First-principles data

| formula | space group | system | method | remark | result | observed |
|---|---|---|---|---|---|---|
| ZnO | - | - | PBE+D4 | - | c33 202.4 GPa; c44 35.10 GPa | C33 = 210.6 GPa (bulk), C44 = 44.1 GPa (zincite, single crystal, 298 K) |
| Ca₂PbCl₆ | P3̄m1 | - | DFT-PBE | - | atomic volume 26.8 Å³/atom | - |
| GeSi₃ | Cm | (001) in-plane biaxial strain of -3%, no out-of-plane cell relaxation | GFN1-xTB (tight binding) | - | strain-induced change in total energy 27.83 meV atom⁻¹; average in-plane stress (tensile positive) -7.106 GPa | - |
| Al₂PAs | Pmn2₁ | - | PBE+D3(BJ) | - | incompressibility 80 GPa | - |
| Y₂Ni₂BiSb | R3m | - | vdW-DF-cx | doubtful: it includes the strain energy of another functional's geometry | ΔEf -0.79 eV/atom | - |
| VO₂ | I4₁/amd | - | DFT-PBEsol | - | atomic volume 10.6 Å³/atom | VO2 (P21/c): volume = 9.84 Å³/atom (diffraction) |
| LiBe₂Ge₂ | P4/nmm | - | PET-OMAD-S (machine-learned potential) | - | incompressibility 71 GPa | - |
| AlN | - | - | DFT-HSE06 | - | calculated Eg 5.48 eV | band gap = 6.28 eV |